Calculated properties

GaAl$_2$S$_3$ in C2/m, No. 12 | HSE06+D3 | crystallographic density D$_x$ 2.695 g/cm³ | mean nearest-neighbour (NN) spacing 2.301 Å | a-axis length 16.57 Å | unit-cell parameter b 3.564 Å | unit cell dimension c 9.533 Å | interaxial angle β in the conventional cell 105.6 degrees
CuAl2-type Ta2Ni in I4/mcm | SOGGA | volume per atom 15.1 Å³ per atom; vs observed: volume = 15.69 Å³/atom (diffraction)
FeRu2Ga in Fm-3m, at 6 GPa | BLYP | magnetic moment per atom 0.79 μB per atom
Hf$_2$MnSe$_4$ in C2/m, No. 12, fixed Hf$_2$MnS$_4$ cell | r2SCAN meta-GGA | density of states N(E) averaged over approximately E$_F$ ± 0.2 eV 0.297 states/eV per atom | spin polarization ratio near the Fermi energy 6.03 % | maximum spin magnetic moment on a single atom 3.908 μB
B$_6$NP$_5$ in Pmm2, No. 25, biaxial ε$_∥$ = -3%, (001) plane | PET-MAD-S 1.6 (machine-learned potential) | total energy per atom referenced to zero strain 25.77 meV atom⁻¹ | average in-plane stress (tensile positive) -13.43 GPa
W$_5$CoRu$_5$Pt in Imm2, No. 44, fixed Nb$_5$CoRu$_5$Pt cell | HSE06 hybrid DFT | density of states N(E) averaged over approximately E$_F$ ± 0.4 eV 0.558 states/eV per atom | spin polarization ratio near the Fermi energy 10.83 % | maximum spin magnetic moment on a single atom 2.145 μB
Ca$_4$Mg$_2$As$_2$BiSb in Cm, No. 8, +0.5% axial strain in the [001] direction | DFT-LDA (remark: doubtful) | CBM effective mass 0.30 mₑ
WMoO$_5$ in Pmma, No. 51 | rVV10 | density of states N(E) averaged over approximately E$_F$ ± 0.4 eV 0.472 states/eV per atom